Simulation summary

TaSn2S4Se2 (space group P-3m1) by PET-OMat-S (machine-learned potential) (remark: doubtful: it includes the strain energy of another functional's geometry) => formation energy per atom -0.5 eV/atom
L12 ScPd3 (space group Pm-3m) by r2SCAN meta-GGA => atomic volume 16 A^3/atom; vs measured: volume = 15.79 Å³/atom (diffraction)
AlCoTi (space group P3m1, #156) by EAM (force field) (remark: doubtful: it relaxed to a cell whose proportions differ from the given one's by over 8%; without LO-TO splitting) => highest-frequency Γ mode without LO–TO splitting 276 cm⁻¹
Mg4CdZnO6 (space group P2/m), at 4 GPa by DFT (PBEsol) => low-frequency dielectric constant 15